Simulation summary

At the HSE06 level, the (11-20) surface of BeZn2SeTe2 in P3m1 (4.1 Å film) shows a calculated minimum direct energy gap of 3.599 eV. At the N12-SX level, Be3N2 in P63/mmc shows a calculated minimum direct energy gap of 6.149 eV. In experiments on Be3N2 (Ia-3), the band gap is 3.8 eV (film, ellipsometry). According to PBEsol, the trigonal F₆Tl₂Zr(10-10) surface in P-3m1, #164 (thickness t = 15.8 Å) has a calculated minimum direct energy gap of 5.121 eV. At the r2SCAN+D3(BJ) level, a nanosheet of monoclinic Pt₃S₄Se₄Sn in Cm, #8 (thickness 1 layer) shows a calculated minimum direct energy gap of 1.418 eV. At the HSE06 level, hexagonal BeNaP in P-6m2, #187 shows a calculated minimum direct energy gap of 2.288 eV. According to rMS-RPBEl, a nanosheet of rhombohedral S₂Sb₂Te in R-3m, #166 (3 monolayers) has a calculated minimum direct energy gap of 1.112 eV. According to HSE06, the trigonal Cl₆MgRbRh(11-20) surface in P312, #149 (thickness t = 6.2 Å) has a calculated minimum direct energy gap of 2.633 eV. At the HSE06 level, the monoclinic AgNiSe₃(010) surface in C2/m, #12 (thickness t = 5.8 Å) (remark: doubtful) shows a calculated minimum direct energy gap of 0.575 eV. According to HSE06@PBE, a (100) slab of orthorhombic lithium metastannate (Li₂SnO₃) in Cmc2₁, #36 (thickness t = 10.1 Å) has a calculated minimum direct energy gap of 3.931 eV. According to HSE06+D3(BJ), a nanosheet of rhombohedral InSnTe in R-3m, #166 (thickness 1 layer) has a calculated minimum direct energy gap of 0.861 eV. According to r2SCAN, a (110) slab of tetragonal zinc monoxide (ZnO) in I4/m, #87 (thickness t = 5.8 Å) has a calculated minimum direct energy gap of 2.073 eV. When bulk ZnO (P63mc) is measured, the band gap is 3.3 eV (298 K). At the HSE06 level, orthorhombic Hf₂N₂Se in Immm, #71 shows a calculated minimum direct energy gap of 2.940 eV.